| Crystal | Space group | measured | Method | Mean atomic volume [Å3/atom] |
|---|---|---|---|---|
| Fe3Co2 | R-3m | - | r2SCAN meta-GGA | 11 |
| TiNb | Cmmm | - | r2SCAN meta-GGA | 18 |
| LiInSiTe4 | I-4 | - | r2SCAN meta-GGA | 34 |
| Rb2Na9LiO6 | Pm | - | r2SCAN meta-GGA | 15 |
| Al4Sb3As | I-42m | - | r²SCAN+rVV10 | 27 |
| Ca5V4O9 | I4/mmm | - | r2SCAN meta-GGA | 12 |
| Li3IrO4 | C2/m | - | r2SCAN meta-GGA | 9 |
| tetragonal perovskite potassium chromium trifluoride | - | volume = 14.69 Å³/atom (diffraction) | r²SCAN+rVV10 | 14 |
| SmTiSi | P4/nmm | - | GGA-PBE | 21 |
| Pt6Ag2B | Fm-3m | - | r2SCAN meta-GGA | 15 |
| Th2GeP2 | P4/nmm | - | r2SCAN meta-GGA | 25 |
| RbAgCdTe2 | I-4m2 | - | r2SCAN meta-GGA | 33 |
| InOsTcO6 | P-421m | - | r2SCAN meta-GGA | 12 |
| yttrium scandate (YScO3) | Pnma | - | HSE06 hybrid DFT | 12 |
| La2NiVO6 | P21/c | - | r²SCAN+U | 12 |
| RbBaGaThTe5 | Cmc21 | - | r²SCAN+rVV10 | 38 |